GW (G0W0@PBE) run on 2H-CuAlO2 in P63/mmc finished: calculated minimum direct band gap = 3.455 eV
DFT-PBEsol run on La₂MoN₂O₂ in #187, 10 GPa (remark: doubtful) finished: magnetic moment = 0.16 μB/atom
DFT-PBE run on PtSi in P213 finished: heat of formation = -0.47 eV/atom; vs experimental value: PtSi (Pnma): formation enthalpy = -120 kJ/mol (298.15 K)
DFT-r2SCAN run on lonsdaleite Ge, +0.8% [112̄0] uniaxial strain finished: volume = 23.0 Å^3/atom; vs experimental value: unstrained Ge (Fd-3m): volume = 22.64 Å³/atom (298 K, diffraction)
revTPSS run on TiRh in P4/mmm, -3% biaxial strain in the (110) plane finished: calculated Eg = 0.00 eV; vs experimental value: unstrained TiRh (phase not stated): band gap = 0 eV (a metal, no gap)
MS2 run on Fe₆PtCo in #123, +3% biaxial (110) strain at constant perpendicular cell length finished: magnetic moment = 2.37 μB/atom
DFT-PBEsol run on ordered CdS₀.₅Se₀.₅ in #186 (remark: doubtful) finished: cell parameter along the c axis = 13.74 Å
DFT-PBEsol run on Si5Ge3 in P-43m, at 1 GPa finished: length of lattice vector a = 5.491 Å, D_calc = 3.594 g cm⁻³, mean NN distance = 2.366 Å, min. Si–1NN distance = 2.354 Å, maximum first-shell bond length around silicon = 2.386 Å, volume change = -1.135 %
DFT-PBEsol run on PtZrSSe₃, 2D sheet, both in-plane lattice constants changed by +0.75% finished: E_strain = 1.049 meV atom⁻¹, average in-plane stress (tensile positive) = 0.641 N/m
PBE+D3(BJ) run on ordered GaTe₀.₂₅Se₀.₇₅ in #156, -1.5% [11̄00] uniaxial strain finished: calculated minimum direct band gap = 0.573 eV
DFT-PBEsol run on B₂NAs in #156 finished: heat of formation = 0.10 eV/atom
MEAM (force field) run on diamond (C), strained +3.6% in shear between [110] and [001] finished: E_strain = 10.42 meV atom⁻¹, shear stress σs = 16.48 GPa
DFT-PBEsol run on Cd2SbVAs4 in Pmm2 finished: volume = 26.3 Å^3/atom
PET-OMat-S (machine-learned potential) run on TaSbSe5 in I4mm (remark: without LO-TO splitting) finished: highest-frequency Γ mode without LO–TO splitting = 278 cm-1
DFT-PBE run on brookite TiO₂ in #61, (001) biaxial strain, ε = -3% finished: E_strain = 19.79 meV atom⁻¹, mean biaxial stress (tension positive) = -9.482 GPa
DFT (LDA) run on GeSi₂O₆ in #21, (100) biaxial strain, ε = -1% finished: conduction-band effective mass = 0.70 mₑ